DFT results

## Cd₂AsCl (P3m1)
r2SCAN+D3(BJ) results
remark: doubtful: it includes the strain energy of another functional's geometry
formation energy: -0.48 eV/atom

## SnTiS₄ (P2/m)
PET-OMAD-S (machine-learned potential) results
remark: doubtful: it includes the strain energy of another functional's geometry
formation energy: -0.83 eV/atom

## TiZr₂S₃Se₃ (R3)
DFT (LDA) results
remark: doubtful: it includes the strain energy of another functional's geometry
formation energy: -1.52 eV/atom

## Ga₂In₃AlAs₆ (P1)
DFT (PBE) results
formation energy: -0.32 eV/atom

## HgCd₄Te₂Se₃ (Cm)
DFT (PBEsol) results
formation energy: -0.41 eV/atom

## Hf3TiO8 (Immm)
optB88-vdW results
remark: doubtful: it includes the strain energy of another functional's geometry
formation energy: -3.72 eV/atom

## Cd2P3 (C2/m)
DFT (PBEsol) results
formation energy: 0.12 eV/atom

## SnZr₂HfSe₈ (C2/m)
DFT (LDA) results
remark: doubtful: it includes the strain energy of another functional's geometry
formation energy: -1.11 eV/atom

## InAl2N3 (Cm)
PET-OMAD-S (machine-learned potential) results
formation energy: -0.96 eV/atom

## iridium ditelluride (C2/m)
DFT (PBEsol) results
remark: doubtful
formation energy: -0.30 eV/atom

## SrZn5 (P6/mmm)
DFT (PBEsol) results
formation energy: -0.21 eV/atom

## Ga₆Na₃K (I4mm)
DFT (LDA) results
formation energy: -0.12 eV/atom

## SnSi₅C₃Ge₃ (Pm)
rev-vdW-DF2 results
remark: doubtful: it includes the strain energy of another functional's geometry
formation energy: 0.28 eV/atom

## Pt₄Se₇Te (Cm)
PBE+D3(BJ) results
formation energy: -0.37 eV/atom

## V₂FeMnLi₂O₈ (C2/m)
DFT (LDA) results
remark: doubtful: it includes the strain energy of another functional's geometry
formation energy: -2.42 eV/atom

## Zr₃HfN₄ (Pm3̄m)
revTPSS results
formation energy: -1.86 eV/atom

## aluminum trihydride (Pnnm)
SCAN results
remark: doubtful: it includes the strain energy of another functional's geometry
formation energy: -0.07 eV/atom
experiment: formation enthalpy -7.1 kJ/mol (powder, DSC)

## SnHfSr₂O₆ (C2/m)
DFT (r2SCAN) results
formation energy: -3.08 eV/atom

## Lu₃LaTe₁₂, two-dimensional (2D) nanosheet
DFT (PBE) results
formation energy: -0.87 eV/atom

## lithium metaniobate (C2/m)
DFT (PBEsol) results
formation energy: -2.63 eV/atom
experiment: LiNbO3 (rhombohedral, R3c): formation enthalpy -1342 kJ/mol (powder, 298 K, oxide melt solution calorimetry with thermochemical cycle)

## Sn₂GeSi₃C₆ (P6̄2m)
r2SCAN+rVV10 results
formation energy: 0.84 eV/atom

## Bi2O2ClBr (P21/m), sheet, 1 layer
SevenNet-0+D3(BJ) (machine-learned potential) results
formation energy: -1.35 eV/atom

## CoAsP (P2₁)
DFT (PBEsol) results
remark: doubtful: it includes the strain energy of another functional's geometry
formation energy: -0.47 eV/atom

## SnMg₄SiO₈ (F4̄3m)
PBE+D3(BJ) results
formation energy: -2.60 eV/atom